Simulation summary

Within MACE-MPA-0 (machine-learned potential), Ga3InN4 in Cm is found to have a formation energy from the elements of -0.35 eV atom⁻¹.
Within GGA-PBE, caesium silver antimony iodide in P4/mmm, #123 ([110] axis strained uniaxially by -1.5%) is found to have an atomic volume of 45.4 Å3/atom.
Within r²SCAN, Pb<sub>2</sub>HfSnO<sub>6</sub> in P4/mmm, #123 (remark: doubtful) is found to have a hole conductivity effective mass (directional harmonic mean) of 1.661 mₑ.
Hf<sub>2</sub>SSe<sub>3</sub> in P-3m1, #164 (ordering with P-3m1 symmetry, 12% of pairs unlike) was studied in LDA (remark: doubtful: it includes the strain energy of another functional's geometry), where its formation energy from the elements equals -1.49 eV atom⁻¹.
A sheet of Cd2SSe was studied in r²SCAN, where its lowest zone-center optical phonon frequency (negative if imaginary) equals 54.95 1/cm.
Na4Ag4SeSTe2 in I4mm (under biaxial strain of +3.6% in the (001) plane, other dimensions fixed) was studied in HSE06@PBE, where its calculated minimum vertical band gap equals 0.884 eV.
Ga<sub>2</sub>AlSb<sub>3</sub> in Imm2, #44 (ε<sub>biax</sub> = +3.6% in the (001) plane, all other strains zero) was studied in GGA-PBE, where its nearest-neighbor distance averaged over all atoms equals 2.756 Å, its shortest Ga–neighbor distance in the first coordination shell equals 2.755 Å and its longest Ga bond length in the first coordination shell equals 2.760 Å.
Within r2SCAN+rVV10, Zr<sub>2</sub>W<sub>2</sub>C<sub>3</sub> in R3m, #160 ((0001) plane strained biaxially by +1%) is found to have a near-Fermi-level density of states (DOS, window half-width ≈ 0.2 eV) of 0.441 states/eV per atom.
Within GFN1-xTB (tight binding), Ga<sub>6</sub>AlP<sub>2</sub>As<sub>5</sub> in R3m, #160 ([0001] axis strained uniaxially by +2%) is found to have a strain energy of 2.878 meV per atom and an applied uniaxial stress (σ > 0 for tension) of 1.974 GPa.
Within PET-OMat-S (machine-learned potential), ilmenite-type manganese metastannate ([1-100] axis strained uniaxially by +0.75%) is found to have an atomic volume of 12.6 Å3/atom. Experimentally, unstrained MnSnO3 (R-3) has a volume of 12.02 Å³/atom (diffraction).
Sr<sub>2</sub>ZrTiO<sub>6</sub> in Fm-3m, #225 was studied in r²SCAN, where its atomic volume equals 13.0 Å3/atom.
Within PET-OMat-S (machine-learned potential), TaTiCN in R3m, #160 is found to have an atomic volume of 10.5 Å3/atom.
Within HSEsol, Al7GaN4P4 in Pm (at 4 GPa) is found to have a calculated minimum vertical band gap of 0.376 eV.
Within GGA-PBEsol, smithsonite (zinc(II) carbonate) in R-3c, #167 ([0001] axis strained uniaxially by -1.2%) is found to have a static dielectric constant of 9.9. Experiment gives unstrained ZnCO3 (smithsonite, R-3c) a static permittivity of 9.5.
CsYO<sub>2</sub> in P4mm, #99 was studied in LDA, where its CBM effective mass equals 0.81 mₑ.
GaAlP<sub>2</sub> in P3m1, #156 was studied in GGA-PBEsol, where its lowest zone-center optical phonon frequency (negative if imaginary) equals 85.83 1/cm, its ⟨ε<sub>∞</sub>⟩ equals 9.444 and its mean long-wavelength refractive index equals 3.073.